Computed values

| Compound | Space group | Method | Remark | Highest phonon wavenumber at q = 0 (without LO–TO splitting) [cm^-1] | measured |
|---|---|---|---|---|---|
| AlB4Sb5 | #160 | r2SCAN meta-GGA | without LO-TO splitting | 596 | - |
| CO2 | #72 | r2SCAN meta-GGA | without LO-TO splitting | 1291 | CO2 (alpha-CO2 (cubic), Pa-3): highest zone-centre phonon = 2344 cm⁻¹ (film, 65 K, infrared transmission spectroscopy) |
| Cs2RbMg3H9 | #166 | DFT (PBEsol) | without LO-TO splitting | 1277 | - |
| ordered Ba0.5Sr0.5InN | #74 | DFT (PBEsol) | without LO-TO splitting | 575 | - |